Computed values

Crystal  Symmetry  System  expt.  Method  Remark  Result
Mo₆RuAl  Pm3̄  -  -  DFT-PBEsol  -  lowest optical-branch frequency at the BZ center (negative for an imaginary mode) 123.8 cm^-1
Nb₃Ru₄Ag  I4/mmm  lattice fixed to that of Nb₃Ru₄Cu  -  DFT-HSE06  -  computed bandgap 0.00 eV
dehydroxylated pyrophyllite (Al2Si4O11)  P-1  -0.75% uniaxial strain along [010]  -  HSE06+D3(BJ)  without LO-TO splitting  highest phonon wavenumber at q = 0 (without LO–TO splitting) 1156 cm^-1
CsNO₂  Cm  -  -  DD-RSH-CAM  -  computed bandgap 8.18 eV
K₄Pd₂SO₅  Cm  -  -  optPBE-vdW  doubtful: the cell and its end members may not have kept one structure  mixing energy relative to K₂PdO₃ and K₂PdS₃ in the C2/m structure 53.02 meV per atom
Mg₃Y₂Sc  P4/mmm  -  -  DFT-PBEsol  -  near-Fermi-level density of states (DOS, window half-width ≈ 0.2 eV) 1.290 states/eV per atom; GH 22.47 GPa; VRH-averaged elastic modulus E 57.90 GPa; C11 56.21 GPa; C12 40.11 GPa; C13 40.44 GPa
LaZrCo2Ga2  P-3m1  -  -  DFT-PBEsol  -  lowest optical-branch frequency at the BZ center (negative for an imaginary mode) 94.86 cm^-1
Co₂MnAl  P4/mmm  -  -  HSE12s  doubtful  mean atomic volume 14.4 Å3/atom
Sc₄AsSb₂Bi  P2/m  -3.6% equibiaxial strain in (001)  -  DFT-r2SCAN  -  mean atomic volume 23.6 Å3/atom
Ruddlesden-Popper Ba₂ZrO₄  -  -4.5% equibiaxial strain in (001)  -  RS-DDH+SOC  -  computed smallest valence-to-conduction band gap at the same k-point 5.463 eV
SrNiRuGe2  I-4m2  -3% biaxial strain in the (001) plane  -  r²SCAN+rVV10  -  mean atomic volume 18.0 Å3/atom
AlSnTe₃  P3̄1m  +2% equibiaxial strain in (0001)  -  r²SCAN+rVV10  -  unit cell dimension a 7.278 Å; unit-cell parameter c 7.231 Å; density 5.292 g/cm^3; avg. NN distance rNN 2.795 Å; minimum first-shell coordination distance d_min of Te 2.789 Å; longest center-to-vertex distance in the Te coordination polyhedron 2.872 Å
Y₂PdAg  P4/mmm  -  -  revTPSS  -  near-Fermi-level density of states (DOS, window half-width ≈ 0.2 eV) 0.771 states/eV per atom; mean Fermi velocity ⟨vF⟩ 5.219 10⁵ m/s
BaSrGa₄  F4̄3m  -  -  MS-PBEl  -  formation energy per atom -0.38 eV/atom
MgAgBi  P4/nmm  -  -  DFT-r2SCAN  -  mean atomic volume 23.6 Å3/atom
W2P3  P-6m2  -  -  DFT-r2SCAN  without LO-TO splitting  highest phonon wavenumber at q = 0 (without LO–TO splitting) 554 cm^-1
BaSr₂NiO₄  C2/c  under 7.5 GPa pressure  -  MACE-MPA-0+D3(BJ) (machine-learned potential)  -  mean atomic volume 15.4 Å3/atom
HfZn₂Si  P4/mmm  -  -  DFT-PBEsol  -  mean atomic volume 15.2 Å3/atom
Sb₃Se₂  R3̄m  -  -  PET-OMAD-S (machine-learned potential)  -  lowest optical-branch frequency at the BZ center (negative for an imaginary mode) 57.68 cm^-1
Al₅PAs₃Sb  Imm2  -  -  PET-OMAD-S (machine-learned potential)  -  mean atomic volume 23.5 Å3/atom
BaCu₂GeS₃Se  P1  +2% equibiaxial strain in (100)  -  DFT-HSE06  -  computed bandgap 2.04 eV
NbS  Cmcm  -  NbS (P-6m2): volume 15.55 Å³/atom (diffraction)  MS-PBEl  -  mean atomic volume 15.5 Å3/atom
Ga₄Si  I4/m  -  -  MACE-MPA-0 (machine-learned potential)  doubtful: it relaxed to a cell whose proportions differ from the given one's by over 8%  mean atomic volume 18.2 Å3/atom
SrGaAlTe4  P4/nbm  on the lattice of BaGaAlTe4  -  LDA+SOC  -  computed bandgap 0.73 eV
YSc₂Ni₃  P4/mmm  lattice fixed to that of YSc₂Pd₃  -  DFT-PBEsol  -  ρ0λ along c 9.519 10⁻¹⁶ Ω m²
Mg₂CdHgTe₄  I4̄  -  -  BEEF-vdW  without LO-TO splitting  highest phonon wavenumber at q = 0 (without LO–TO splitting) 244 cm^-1
Ti2Se  P63/mmc  -3.6% biaxial strain in the (0001) plane  -  DFT-r2SCAN  -  lowest optical-branch frequency at the BZ center (negative for an imaginary mode) 98.68 cm^-1
CaMgLaAg  P4mm  -  -  DFT-PBEsol  -  lowest optical-branch frequency at the BZ center (negative for an imaginary mode) 86.11 cm^-1; ab-plane electron-phonon resistivity at 300 K 39.06 μΩ·cm; phonon-induced electrical resistivity in the c direction at 300 K 97.51 μΩ·cm; EPC constant λ 0.526; electron mean free path at 300 K 3.926 nm
RbNa₂CuO₂  Pnnm  -  -  MACE-MPA-0 (machine-learned potential)  without LO-TO splitting  highest phonon wavenumber at q = 0 (without LO–TO splitting) 633 cm^-1
Ti₄S₅Se₃  Pm  lattice fixed to that of Zr₄S₅Se₃  -  BEEF-vdW  doubtful: a control may not isolate what it is meant to, or may not be quite as described  computed smallest valence-to-conduction band gap at the same k-point 0.620 eV
D022 VAl₃  I4/mmm  -  -  PBEsol+DMFT  -  largest persistent d-electron local moment in the paramagnet 0.156 μ_B; maximum equal-time d-shell moment 1.845 μ_B; quasiparticle mass renormalization 1.254
AgGaSnS₄  I4̄  -  -  mBEEF  -  formation energy per atom -0.51 eV/atom